Compound; Symmetry; Case; Functional; Result; experiment
ordered Al0.5In0.5N; R3m; -; GGA-PBEsol; "unit cell dimension a 3.301 Å; unit-cell parameter c 16.39 Å"; -
InN; F-43m; -; GGA-PBE; "unit cell dimension a 5.039 Å; mass density 6.689 g/cm3; average nearest-neighbor distance 2.182 Å; shortest interatomic distance 2.182 Å"; a = 4.98 Å (cubic, 300 K), density 6.97 g/cm³ (cubic, X-ray)
Os4Al13; C2/m; Cd-on-Al substitution (site 1 of 7), with 7.69% cadmium; GGA-PBE; "unit cell dimension a 18.21 Å; lattice parameter b 4.203 Å; unit-cell parameter c 7.801 Å; ⟨d⟩ from the doped site to its 10 NNs 2.939 Å; per-atom volume change ΔV/V_0 2.381 %"; -
PbClI; Pnma; S-on-Cl substitution, 1/8 substitution; GGA-PBE; "unit cell dimension a 8.852 Å; lattice parameter b 4.442 Å; unit-cell parameter c 10.67 Å; ⟨d⟩ from the doped site to its 3 NNs 2.823 Å; per-atom volume change ΔV/V_0 -3.069 %"; -
ordered Zr0.5Ti0.5N; R-3m; Mo-on-Ti substitution, 1/7 substitution; GGA-PBE; "unit cell dimension a 3.150 Å; unit-cell parameter c 15.24 Å; ⟨d⟩ from the doped site to its 6 NNs 2.233 Å; per-atom volume change ΔV/V_0 0.207 %"; -
CrB (chromium monoboride); Cmcm; -; r²SCAN; "unit cell dimension a 2.903 Å; lattice parameter b 7.797 Å; unit-cell parameter c 2.901 Å"; a = 2.969, b = 7.858, c = 2.932 Å (diffraction, on the paper's own axes)
spinel magnesium indium oxide; Fd-3m; -; r²SCAN; unit cell dimension a 8.945 Å; a = 8.81 Å (spinel, inverse spinel)
CoGe; -; (100) film, about 11 Å thick; GGA-PBEsol; "unit cell dimension a 3.711 Å; lattice parameter b 4.864 Å; average nearest-neighbor distance 2.341 Å; vertical height h between the lowest and highest atoms 10.05 Å"; -
NbTi3N4; Cmmm; -; r²SCAN; "unit cell dimension a 6.074 Å; lattice parameter b 8.573 Å; unit-cell parameter c 3.025 Å"; -
GeSi2N4; Pm; C-on-N substitution (site 2 of 8), with 6.25% carbon; r²SCAN; "unit cell dimension a 7.812 Å; lattice parameter b 2.958 Å; unit-cell parameter c 7.806 Å; ⟨d⟩ from the doped site to its 3 NNs 1.839 Å; per-atom volume change ΔV/V_0 1.378 %"; -
In2Ga4N3As3; P3m1; -; GGA-PBE; "unit cell dimension a 3.740 Å; unit-cell parameter c 18.74 Å"; -
ordered Mo3Ga0.5Al0.5; Pm-3; -; GGA-PBEsol; unit cell dimension a 4.919 Å; -